Compound & Symmetry & Method & Result & experiment \\
\hline
Ca$_{4}$GeAs & P4/mmm & r²SCAN & plasma frequency ω$_{p}$ 2.62 eV; √⟨v_F²⟩ 4.21 ×10⁵ m/s; ρ$_{0λ}$ product 30.9 ×10⁻¹⁶ Ω m²; plasma frequency along the direction where it is lowest 2.53 eV; maximum Drude plasma frequency 2.79 eV; resistivity–mean free path product along the best axis 26.8 ×10⁻¹⁶ Ω m² & - \\
Co$_{3}$Se$_{2}$S$_{2}$ & C2/m & r²SCAN & plasma frequency ω$_{p}$ 0.22 eV; √⟨v_F²⟩ 1.69 ×10⁵ m/s; plasma frequency along the direction where it is lowest 0.18 eV; maximum Drude plasma frequency 0.25 eV & - \\
tetragonal Rh$_2$UB$_2$C & I4/mmm & r²SCAN & plasma frequency ω$_{p}$ 2.99 eV; √⟨v_F²⟩ 4.05 ×10⁵ m/s; ρ$_{0λ}$ product 23.8 ×10⁻¹⁶ Ω m²; plasma frequency along the direction where it is lowest 2.88 eV; maximum Drude plasma frequency 3.20 eV; resistivity–mean free path product along the best axis 22.8 ×10⁻¹⁶ Ω m² & - \\
Y$_{2}$Au$_{2}$GeSi & P-6m2 & r²SCAN & plasma frequency ω$_{p}$ 3.09 eV; √⟨v_F²⟩ 4.38 ×10⁵ m/s; ρ$_{0λ}$ product 27.4 ×10⁻¹⁶ Ω m²; plasma frequency along the direction where it is lowest 2.72 eV; maximum Drude plasma frequency 3.26 eV; resistivity–mean free path product along the best axis 22.8 ×10⁻¹⁶ Ω m² & - \\
CuAu$_{2}$Al$_{2}$ & Pmmn & r²SCAN & plasma frequency ω$_{p}$ 7.20 eV; √⟨v_F²⟩ 10.4 ×10⁵ m/s; ρ$_{0λ}$ product 10.2 ×10⁻¹⁶ Ω m²; plasma frequency along the direction where it is lowest 6.20 eV; maximum Drude plasma frequency 7.72 eV; resistivity–mean free path product along the best axis 9.00 ×10⁻¹⁶ Ω m² & - \\
Y$_{5}$Tl$_{3}$ & P6$_{3}$/mcm & r²SCAN & plasma frequency ω$_{p}$ 1.67 eV; √⟨v_F²⟩ 1.74 ×10⁵ m/s; ρ$_{0λ}$ product 35.3 ×10⁻¹⁶ Ω m²; plasma frequency along the direction where it is lowest 1.60 eV; maximum Drude plasma frequency 1.79 eV; resistivity–mean free path product along the best axis 30.5 ×10⁻¹⁶ Ω m² & - \\
BaIrZn$_{2}$Ga & P4/mmm & r²SCAN & plasma frequency ω$_{p}$ 3.04 eV; √⟨v_F²⟩ 5.51 ×10⁵ m/s; ρ$_{0λ}$ product 33.4 ×10⁻¹⁶ Ω m²; plasma frequency along the direction where it is lowest 2.97 eV; maximum Drude plasma frequency 3.18 eV; resistivity–mean free path product along the best axis 30.8 ×10⁻¹⁶ Ω m² & - \\
Y$_{4}$AsS$_{3}$ & I4/mmm & r²SCAN & plasma frequency ω$_{p}$ 5.67 eV; √⟨v_F²⟩ 8.37 ×10⁵ m/s; ρ$_{0λ}$ product 13.3 ×10⁻¹⁶ Ω m²; plasma frequency along the direction where it is lowest 5.29 eV; maximum Drude plasma frequency 5.85 eV; resistivity–mean free path product along the best axis 12.6 ×10⁻¹⁶ Ω m² & - \\
Zr$_{2}$Zn$_{2}$C & R-3m & r²SCAN & plasma frequency ω$_{p}$ 3.52 eV; √⟨v_F²⟩ 5.23 ×10⁵ m/s; ρ$_{0λ}$ product 21.8 ×10⁻¹⁶ Ω m²; plasma frequency along the direction where it is lowest 3.01 eV; maximum Drude plasma frequency 3.75 eV; resistivity–mean free path product along the best axis 19.6 ×10⁻¹⁶ Ω m² & - \\
Ta2WGe6 & C222 & r²SCAN & plasma frequency ω$_{p}$ 2.83 eV; √⟨v_F²⟩ 4.35 ×10⁵ m/s; ρ$_{0λ}$ product 29.2 ×10⁻¹⁶ Ω m²; plasma frequency along the direction where it is lowest 2.62 eV; maximum Drude plasma frequency 3.14 eV; resistivity–mean free path product along the best axis 24.3 ×10⁻¹⁶ Ω m² & - \\
Zr$_{4}$NbAl$_{3}$ & P4/mmm & r²SCAN & plasma frequency ω$_{p}$ 2.19 eV; √⟨v_F²⟩ 3.14 ×10⁵ m/s; ρ$_{0λ}$ product 34.0 ×10⁻¹⁶ Ω m²; plasma frequency along the direction where it is lowest 1.30 eV; maximum Drude plasma frequency 2.52 eV; resistivity–mean free path product along the best axis 26.5 ×10⁻¹⁶ Ω m² & - \\
Ni$_{3}$Pd$_{4}$Cu$_{2}$ & C2/m & r²SCAN & plasma frequency ω$_{p}$ 5.30 eV; √⟨v_F²⟩ 4.31 ×10⁵ m/s; ρ$_{0λ}$ product 10.0 ×10⁻¹⁶ Ω m²; plasma frequency along the direction where it is lowest 4.62 eV; maximum Drude plasma frequency 6.06 eV; resistivity–mean free path product along the best axis 7.07 ×10⁻¹⁶ Ω m² & - \\
BaRu$_{2}$Ge$_{2}$ & Fddd & r²SCAN & plasma frequency ω$_{p}$ 1.65 eV; √⟨v_F²⟩ 2.77 ×10⁵ m/s; ρ$_{0λ}$ product 55.1 ×10⁻¹⁶ Ω m²; plasma frequency along the direction where it is lowest 1.18 eV; maximum Drude plasma frequency 1.98 eV; resistivity–mean free path product along the best axis 37.7 ×10⁻¹⁶ Ω m² & - \\
BaAg5Se4 & Immm & r²SCAN+rVV10 & plasma frequency ω$_{p}$ 2.33 eV; √⟨v_F²⟩ 3.53 ×10⁵ m/s; ρ$_{0λ}$ product 35.0 ×10⁻¹⁶ Ω m²; plasma frequency along the direction where it is lowest 0.62 eV; maximum Drude plasma frequency 3.01 eV; resistivity–mean free path product along the best axis 22.5 ×10⁻¹⁶ Ω m² & - \\
Fe$_{4}$Pd$_{15}$Zn & P4/mmm & r²SCAN & plasma frequency ω$_{p}$ 5.02 eV; √⟨v_F²⟩ 4.80 ×10⁵ m/s; ρ$_{0λ}$ product 12.6 ×10⁻¹⁶ Ω m²; plasma frequency along the direction where it is lowest 4.90 eV; maximum Drude plasma frequency 5.08 eV; resistivity–mean free path product along the best axis 11.8 ×10⁻¹⁶ Ω m² & - \\
URu6P4 & P-6m2 & r²SCAN & plasma frequency ω$_{p}$ 2.33 eV; √⟨v_F²⟩ 2.06 ×10⁵ m/s; ρ$_{0λ}$ product 22.7 ×10⁻¹⁶ Ω m²; plasma frequency along the direction where it is lowest 1.93 eV; maximum Drude plasma frequency 2.98 eV; resistivity–mean free path product along the best axis 15.3 ×10⁻¹⁶ Ω m² & - \\
TaTe2 & Fmm2 & r²SCAN+rVV10 & plasma frequency ω$_{p}$ 0.56 eV; √⟨v_F²⟩ 1.97 ×10⁵ m/s; ρ$_{0λ}$ product 373 ×10⁻¹⁶ Ω m²; plasma frequency along the direction where it is lowest 0.24 eV; maximum Drude plasma frequency 0.77 eV; resistivity–mean free path product along the best axis 274 ×10⁻¹⁶ Ω m² & TaTe2 (C2/m): plasma energy 2.83 eV (in the basal plane, 300 K, ab-plane reflectance) \\
La2PdAg3 & Pmm2 & r²SCAN & plasma frequency ω$_{p}$ 4.08 eV; √⟨v_F²⟩ 4.48 ×10⁵ m/s; ρ$_{0λ}$ product 14.3 ×10⁻¹⁶ Ω m²; plasma frequency along the direction where it is lowest 3.40 eV; maximum Drude plasma frequency 4.43 eV; resistivity–mean free path product along the best axis 12.4 ×10⁻¹⁶ Ω m² & - \\
Sc$_{2}$MgNi$_{3}$ & P4/mmm & r²SCAN & plasma frequency ω$_{p}$ 5.74 eV; √⟨v_F²⟩ 5.72 ×10⁵ m/s; ρ$_{0λ}$ product 8.74 ×10⁻¹⁶ Ω m²; plasma frequency along the direction where it is lowest 5.48 eV; maximum Drude plasma frequency 6.22 eV; resistivity–mean free path product along the best axis 7.33 ×10⁻¹⁶ Ω m² & - \\
Y$_{3}$Rh$_{4}$In$_{7}$ & C2/m & r²SCAN & plasma frequency ω$_{p}$ 3.50 eV; √⟨v_F²⟩ 4.52 ×10⁵ m/s; ρ$_{0λ}$ product 19.3 ×10⁻¹⁶ Ω m²; plasma frequency along the direction where it is lowest 2.42 eV; maximum Drude plasma frequency 4.57 eV; resistivity–mean free path product along the best axis 11.9 ×10⁻¹⁶ Ω m² & - \\
tetragonal Co$_4$TbB$_4$ & P4$_2$/nmc & r²SCAN & plasma frequency ω$_{p}$ 2.20 eV; √⟨v_F²⟩ 2.16 ×10⁵ m/s; ρ$_{0λ}$ product 24.8 ×10⁻¹⁶ Ω m²; plasma frequency along the direction where it is lowest 1.43 eV; maximum Drude plasma frequency 2.50 eV; resistivity–mean free path product along the best axis 20.1 ×10⁻¹⁶ Ω m² & - \\
YRhPt2Si2 & P-3m1 & r²SCAN & plasma frequency ω$_{p}$ 5.18 eV; √⟨v_F²⟩ 7.39 ×10⁵ m/s; ρ$_{0λ}$ product 14.6 ×10⁻¹⁶ Ω m²; plasma frequency along the direction where it is lowest 2.16 eV; maximum Drude plasma frequency 6.15 eV; resistivity–mean free path product along the best axis 10.6 ×10⁻¹⁶ Ω m² & - \\
Ba$_{3}$Sr$_{3}$In$_{2}$Ga & P-62m & r²SCAN & plasma frequency ω$_{p}$ 1.98 eV; √⟨v_F²⟩ 3.68 ×10⁵ m/s; ρ$_{0λ}$ product 51.4 ×10⁻¹⁶ Ω m²; plasma frequency along the direction where it is lowest 1.12 eV; maximum Drude plasma frequency 3.04 eV; resistivity–mean free path product along the best axis 24.9 ×10⁻¹⁶ Ω m² & - \\
CrFeB & C2/m & r²SCAN & plasma frequency ω$_{p}$ 2.54 eV; √⟨v_F²⟩ 2.16 ×10⁵ m/s; ρ$_{0λ}$ product 17.6 ×10⁻¹⁶ Ω m²; plasma frequency along the direction where it is lowest 2.23 eV; maximum Drude plasma frequency 2.85 eV; resistivity–mean free path product along the best axis 14.5 ×10⁻¹⁶ Ω m² & - \\